DFT results

cubic BaPtGe (P213) | DFT-r2SCAN | mean atomic volume: 26.1 A^3/atom [experiment: volume = 25.59 Å³/atom (diffraction)]